Simulation summary

crystal; space group; system; functional; remark; volume [Å³/atom]; lab value
TaNbCr₂C₂; P3m1; -; PET-OMat-S (machine-learned potential); -; 12.0; -
SmInSe₂; R3̄m; -; DFT-PBEsol; -; 27.6; -
Cu₂AuGaS₄; I4̄2m; -; DFT-PBEsol; -; 18.7; -
BaSrCa4SeTe5; C2/m; 2 + 2 superlattice; DFT-HSE06; -; 34.0; -
HfTiV6; P4mm; 1 + 1 superlattice; PET-MAD-S 1.6 (machine-learned potential); -; 15.0; -
AuZn3; I4/mmm; -; PET-OMat-S (machine-learned potential); -; 15.5; AuZn3 (Pm-3n): volume = 15.43 Å³/atom (diffraction)
Ta2V; P4/mmm; -; DFT-HSE06; -; 16.5; -
ordered TiSe₀.₅S₀.₅; P6̄m2; superlattice with 1/1 periodicity; DFT-HSE06; -; 15.5; -
Mg₃Cd₃SeSTe₄; Cm; superlattice with 1/1 periodicity; PET-OMat-S (machine-learned potential); -; 32.0; -
Ba₂ZrNbO₆; P4/mmm; superlattice with 1/1 periodicity; SCAN+rVV10; -; 14.2; -
Rb₂LaReN₄; I4̄; -; DFT-r2SCAN; -; 21.5; -
AlAg; P-3m1; 2 + 2 superlattice; EAM (force field); doubtful: it relaxed to a cell whose proportions differ from the given one's by over 8%; 17.0; AlAg (R-3m): volume = 17.18 Å³/atom (diffraction)